HSE06 predicts that Sr₃CaHf₄O₁₂ (P4/mmm) has a net magnetization of 0.00 μB per atom.
the study of adsorption in HSE06 (starting from r2SCAN's structures) gives the (11-20) surface of wurtzite MgTe (P63mc) an E_ads(H) from HSE06 of 1.73 eV.
HSE06 gives Cu₂MoO₅ (C2/m) a calculated band gap of 3.18 eV.
the study of a defect (r2SCAN, against HSE06's band edges) gives scandium on the tin site in SnS₂ (Fd3̄m) a defect formation energy E_f (EF at midgap, most favorable chemical potentials) of 1.03 eV.
r2SCAN predicts that Cu in dilute solid solution in Hf₄ZrN₅ (I4/m) has a solution energy of Cu of 1.17 eV, an enthalpy of solution of Cu at saturation of 1.17 eV, a relaxation volume of the Cu solute of -1.8 Å³ and an enthalpy of solution at saturation relative to that from the pure element of 0.00 eV.
r2SCAN predicts that LiAg3 (Pm-3m) has a ΔHf of -0.11 eV/atom.
r2SCAN gives Y₅Sn₃ (P6₃/mcm) a ΔHf of -0.87 eV/atom. As measured, it has a formation enthalpy of -582.4 kJ/mol (calorimetry).
r2SCAN predicts that Cu3SbSe4 (P-43m) has a cell volume per atom of 22.6 A^3/atom. Experimentally, Cu3SbSe4 (I-42m) has a volume of 22.59 Å³/atom (diffraction).